DFT results

Q: What does DFT-PBEsol give for Ba2TiTaO6 (P4/mmm)?
A: The formation energy per atom is -3.1 eV atom⁻¹.

Q: What does DFT-PBEsol give for zinc-blende GaSb (F-43m)?
A: The lattice parameter a is 6.111 Å, the mass density is 5.573 g cm⁻³ and the average nearest-neighbor distance ⟨dNN⟩ is 2.646 Å.
As measured, it has a = 6.09 Å (single crystal, 300 K) and a density of 5.6137 g/cm³ (single crystal, 298 K).

Q: What does DFT-PBEsol give for trigonal BaMg2P2 (P-3m1, no. 164) ((0001) biaxial strain, ε = +2.25%)?
A: The hole effective mass mh* harmonically averaged over directions is 0.338 m_e, the E_strain is 8.404 meV atom⁻¹ and the average in-plane stress (σxx + σyy)/2 (tensile > 0) is 2.388 GPa.

Q: What does DFT-PBEsol give for β-Si3N4 (P63/m) (at 8 GPa) (remark: without LO-TO splitting)?
A: The highest Γ-point phonon frequency is 1078 cm^-1.
Measurements on Si3N4 (P63/m) at ambient pressure find a highest zone-centre phonon of 1047 cm⁻¹ (Raman).

Q: What does PW91 give for WCr7 (P2/m)?
A: The DOS within ~0.2 eV of EF is 0.727 states/eV per atom.

Task: estimate the DFT-PBE result for rhombohedral BaHfH6 (R-3m, no. 166) (pressurized to 6 GPa).
Answer: lattice parameter a 3.513 Å, unit-cell parameter c 19.36 Å, mass density 7.747 g cm⁻³, average nearest-neighbor distance ⟨dNN⟩ 2.013 Å, minimum first-shell coordination distance d_min of Hf 1.937 Å and longest Hf–neighbour distance in the first coordination sphere 2.134 Å

Q: What does DFT-PBE give for hexagonal Sc5Co3Pt6Al7 (P-6, no. 174)?
A: The maximum site-projected spin moment is 0.000 Bohr magnetons.

Q: What does rev-vdW-DF2 give for monoclinic Ge2BiSb3Te8 (Cm, no. 8) (pressurized to 3 GPa)?
A: The volume is 30 Å³/atom.

Q: What does HSE06@PBE give for chalcopyrite AgGaS2 (I-42d)?
A: The theoretical smallest direct gap is 2.147 eV.
In the lab, it shows a band gap of 2.67 eV.

Q: What does HSE06@PBE give for monoclinic NaLiAl2O4 (Pc, no. 7) ((100) biaxial strain, ε = +1%)?
A: The theoretical smallest direct gap is 5.960 eV.

Task: estimate the PBE+D3(BJ) result for monoclinic HfSnCl8 (P2, no. 3).
Answer: volume 27 Å³/atom

Task: estimate the PET-OMAD-S (machine-learned potential) result for hexagonal zirconium nitride (P6_3/mmc, no. 194) (starting from the P63/mmc structure).
Answer: volume 12 Å³/atom
When ZrN (Fm-3m) is measured, the volume is 11.99 Å³/atom (diffraction).

Q: What does PBE+D3(BJ) give for Zr2Sn2SSe7 (Cm) (-3% biaxial strain in the (100) plane)?
A: The theoretical bandgap energy is 0.0 eV.

Task: estimate the MACE-MPA-0+D3(BJ) (machine-learned potential) result for trigonal Zn3H4O5 (P-3m1, no. 164).
Answer: formation energy per atom -1.3 eV atom⁻¹

Q: What does DFT-r2SCAN give for tetragonal K2MgH4 (I4/mmm, no. 139) ((001) biaxial strain, ε = +3.6%)?
A: The min. optical phonon freq. at Γ (imag. as negative) is 104.5 cm^-1, the average high-frequency dielectric constant is 2.931, the mean long-wavelength refractive index is 1.712 and the optical anisotropy Δn (ne − no) is -0.045.

Task: estimate the PBE+SOC result for a 2D slab of ZrSnSe4.
Answer: work function 5.8 eV